Simulation summary

DFT-PBEsol predicts that Ga2BAs2Sb (Imm2) has a mean atomic volume of 21 Å3/atom. HSEsol gives intermetallic Ti2NiAu (P4mm) ((100)-plane biaxial strain: -1.2%) a mean atomic volume of 14 Å3/atom. DFT (LDA) gives the barium silver gold arsenide Ba2AgAuAs2 (P-6m2) a mean atomic volume of 26 Å3/atom. PET-OMAD-S+D3(BJ) (machine-learned potential) predicts that beryllium selenide (P4/nmm) (uniaxial strain ∥ [100]: +0.5%) has a mean atomic volume of 17 Å3/atom. DFT-r2SCAN gives intermetallic Ru3Al5 (P2/m) a mean atomic volume of 15 Å3/atom. DFT-r2SCAN predicts that the cesium rubidium potassium iodide CsRbK2I4 (P2/m) (2 GPa) has a mean atomic volume of 44 Å3/atom. DFT-PBEsol gives intermetallic YAgCu (I4mm) a mean atomic volume of 19 Å3/atom. PET-OMat-S (machine-learned potential) predicts that ZnWO4 (I41/a) has a mean atomic volume of 12 Å3/atom. As measured, ZnWO4 (P2/c) has a volume of 11.07 Å³/atom (293 K, diffraction).